First-principles data

When orthorhombic LiGaSeS (No. 24) is calculated with SevenNet-l3i5+D3(BJ) (machine-learned potential), the B0 is 43 GPa.
When rock salt NaH is calculated with DFT-LDA, the B0 is 28 GPa. When NaH (Fm-3m) is measured, the bulk modulus is 19.4 GPa (powder, high-pressure X-ray diffraction).
We ran r²SCAN on scheelite ScVO4 and found that its B0 is 175 GPa. In experiments on ScVO4 (zircon, I41/amd), the bulk modulus is 178 GPa (300 K, high-pressure powder XRD).
When Mg3La3CuAu2Zn3 (Imm2) is calculated with PET-OMat-S (machine-learned potential), the B0 is 59 GPa.
We ran SevenNet-0 (machine-learned potential) on trigonal TiTa3C2 (No. 156) (remark: doubtful: the cell is unstable against strain in DFT) and found that its B0 is 216 GPa.
We ran GGA-PBEsol on monoclinic LiAuP2 (No. 12) and found that its B0 is 46 GPa.
We ran MACE-MPA-0 (machine-learned potential) on monoclinic CaSnP2O8 (No. 12) and found that its B0 is 71 GPa.
When orthorhombic FrAgO2 (No. 63) is calculated with PBEsol+U, the B0 is 28 GPa.